At the DFT (PBEsol) level, In substituting for Mo in scheelite-type BaMoO4 (I41/a) (1 in 4) shows a computed maximum gap around the Fermi energy of 3.252 eV and a computed energy of the lowest unoccupied state relative to the highest occupied state of 0.000 eV. Experimentally, undoped BaMoO4 (scheelite, I41/a) has an optical gap of 4.3 eV (powder, solid-state synthesis at 900 C, crystallite size 154 nm, UV-Vis absorption). At the DFT (PBEsol) level, a neutral Se vacancy (site 1 of 3) in HgS3Se3Zn5 (Pmm2) (24-atom cell, from the pure elements) shows a formation enthalpy of 1.79 eV. According to HSEsol, a (010)-oriented surface of GaLa2Ni2 (C2/c) (8.2 Å film) has an electronic density of states near the Fermi level (within about 0.2 eV) of 0.556 states/eV per atom. At the HSE06 hybrid DFT level, a (010)-oriented surface of CdHgS2 (Pmc21) (21.5 Å film) shows a surface energy γ of 0.20 J m-2. According to DFT (PBEsol), a (001)-oriented surface of CaGe2Pd4 (P42/mnm) (9.6 Å film) has a surface energy γ of 1.51 J m-2. According to HSE06 hybrid DFT, CoNi3Ti4 (Amm2) has an electronic density of states near the Fermi level (within about 0.4 eV) of 0.459 states/eV per atom. According to r2SCAN+rVV10, a neutral Ir vacancy (next to 1 Co, 8 Ir and 3 Ni) in CoIr6Ni (C2/m) (32-atom cell) has an electronic density of states near the Fermi level (within about 0.4 eV) of 0.987 states/eV per atom, a spin polarization P close to the Fermi level of -12.87 %, a cell spin magnetic moment of 14.46 μ_B and a largest on-site spin moment of 2.058 μ_B. At the BEEF-vdW level, a (10-11)-oriented surface of Cu2Ir3 (R-3m) (4.6 Å film) (remark: doubtful: the cells may differ in a second way, such as a distortion that only some of them made, so their differences needn't come from the stated change) shows an E_vac − EF of 5.27 eV. According to r2SCAN meta-GGA, a neutral Ba vacancy in Ag2BaSe2SiTe2 (C2) (32-atom cell, from the pure elements) has a formation enthalpy of 5.54 eV. At the DFT (PBEsol) level, CrPd4 (I4/m) (remark: not the ground state) shows an isotropic aggregate VS of 2.377 km s⁻¹ and a Debye temperature derived from elastic moduli of 327.9 K. At the DFT-LDA level, AuInPd5Sb (Amm2) (remark: doubtful: it includes the strain energy of another functional's geometry) shows a formation energy referenced to the P-6m2 phases of Pd6InSb and Au6InSb of -15.88 meV atom⁻¹. At the vdW-DF2 level, a neutral Se interstitial in Cu6MnWSe8 (P-4m2) (32-atom cell) shows a cell spin magnetic moment of 5.999 μ_B and a largest on-site spin moment of 3.299 μ_B. According to HSE06 hybrid DFT, BaSrNiPtPb6 (Amm2) has a computed bandgap of 0.00 eV. At the r2SCAN meta-GGA level, a (100)-oriented surface of SeSn (I4/m) (11.4 Å film) shows a valence band maximum below the vacuum level of 5.25 eV. When SeSn (orthorhombic (GeS-type, Pnma)) is measured, the ionisation energy is 4.92 eV ((100) face, XPS secondary cut-off). At the BEEF-vdW level, AlGe5Ni4Ta2 (I4/mmm) (remark: doubtful: the cell and its end members may not have kept one structure) shows a formation energy referenced to the P4/mmm phases of TaNi2Al3 and TaNi2Ge3 of -6.600 meV atom⁻¹. At the DFT (PBEsol) level, the (10-10) surface of ScCoGe (P-62m) (5.5 Å film) shows a surface energy γ of 2.23 J m-2. At the r2SCAN meta-GGA level, a (10-10)-oriented slab of AgSnY (about 8 Å thick) shows an E_vac − EF of 4.57 eV. According to DFT (PBEsol), a Co dopant on a Fe site in AsFeO4 (P-1) (1 in 10) has a cell spin magnetic moment of 1 μ_B and a largest on-site spin moment of 3.731 μ_B. According to HSE06 hybrid DFT, the (010) surface of TaMoSi (Ima2) (9.0 Å film) has a computed bandgap of 0.00 eV. According to r2SCAN+SOC, an I dopant on a S site (site 2 of 6) in NbS6Te2W3 (P3m1) (1 in 18) (remark: doubtful: it includes the strain energy of another functional's geometry) has an energy of substitution of 1.48 eV. At the HISS level, the (001) surface of K4InBr5 (I4/m) (6.5 Å film) shows a computed bandgap of 4.85 eV. At the BLYP level, a (100)-oriented surface of β-SiZr (11.2 Å film) (remark: doubtful: it includes the strain energy of another functional's geometry) shows a surface energy γ of 1.75 J m-2. According to r2SCAN meta-GGA, Sc substituting for Ca in Ca2In8Sn (Cmmm) (1 in 6) has a length of lattice vector a of 6.519 Å, a cell parameter along the b axis of 6.524 Å, a lattice constant c of 13.77 Å, a mean dopant-site bond length (CN = 12) of 3.235 Å and a per-atom volume change ΔV/V0 of -1.821 %. According to r2SCAN+D3(BJ)-ATM, YPS (P4/nmm) has a volume of 19.2 Å^3/atom. According to DFT (PBEsol), NbPdGa (I4mm) has a Debye temperature derived from elastic moduli of 377.1 K. At the HSE06 hybrid DFT level, a Pb dopant on a Ga site (next to 3 As and 1 Sb) in As3Ga4InSb2 (R3m) (1 in 12) shows an electronic density of states near the Fermi level (within about 0.4 eV) of 0.086 states/eV per atom. At the r2SCAN meta-GGA level, a neutral Hf interstitial in CuHfSe3Tl (Cmcm) (36-atom cell, from the pure elements) shows a formation enthalpy of 1.82 eV. At the r2SCAN meta-GGA level, a (100)-oriented slab of AsBaFMg (about 11 Å thick (on the ordered crystal's own axes), with P for the outermost As) shows a valence band maximum below the vacuum level of 3.81 eV. At the r2SCAN meta-GGA level, a La dopant on a Sr site (15-fold site) in PtSn3Sr3 (P-1) (1 in 12) shows a length of lattice vector a of 4.836 Å, a cell parameter along the b axis of 6.361 Å, a lattice constant c of 15.06 Å, a mean dopant-site bond length (CN = 15) of 3.621 Å and a per-atom volume change ΔV/V0 of -0.523 %. According to HSE06 hybrid DFT, Mn4Nb5Ru (P4/mmm) has an electronic density of states near the Fermi level (within about 0.2 eV) of 0.334 states/eV per atom. At the HSE06 hybrid DFT level, FePd4 (I4/m) shows an electronic density of states near the Fermi level (within about 0.4 eV) of 0.481 states/eV per atom, a spin polarization P close to the Fermi level of -56.60 % and a largest on-site spin moment of 3.819 μ_B. According to DFT (PBEsol), a Ru dopant on a Co site in CoPd7 (C2/m) (1 in 4) has an electronic density of states near the Fermi level (within about 0.4 eV) of 1.453 states/eV per atom, a spin polarization P close to the Fermi level of -23.92 %, a cell spin magnetic moment of 14.61 μ_B and a largest on-site spin moment of 2.196 μ_B.